Compound; Symmetry; System; Method; Calculated lowest direct bandgap [eV]; expt.
orthorhombic-II hafnia; -; +2% (010) biaxial strain; DFT-PBEsol; 3.066; unstrained HfO2 (phase not stated): smallest direct gap 5.9 eV
cristobalite-like boron phosphate; -; +1% strain along [100], no Poisson relaxation; DFT-PBEsol; 7.630; -
AlGa2Sb3; #156; -; HSE06@PBE; 0.907; -
rhombohedral KNbO3; R3m; at 4 GPa; HSE06@PBE; 4.627; -
hexagonal boron nitride; -; +0.75% (0001) biaxial strain; GW (G0W0@PBE); 5.033; BN (hexagonal layered, P63/mmc): smallest direct gap 6.36 eV (film, 300 K, photocurrent excitation spectroscopy)
AlGa3In2P6; #8; +3% axial strain in the [010] direction; DFT-PBE; 1.108; -
SnSi7Ge8; Cm; -1.2% biaxial strain in the (100) plane; HSE06@PBE; 1.040; -
HfCl4 (hafnium tetrachloride); #13; -; HSE06@PBE; 5.500; -
SnSiO4; #65; -; HSE06@PBE; 3.729; -
Ti3Sr4O10; #139; -; DFT (r2SCAN); 2.607; -
Sn3SiO8; #12; in the Sn3GeO8 lattice; PBE0@PBE; 2.984; -
high quartz (silicon dioxide); -; +1% axial strain in the [1-100] direction; HSE06@PBE; 7.737; unstrained SiO2 (P42/mnm): optical gap 8.75 eV (single crystal, 290 K, optical absorption threshold)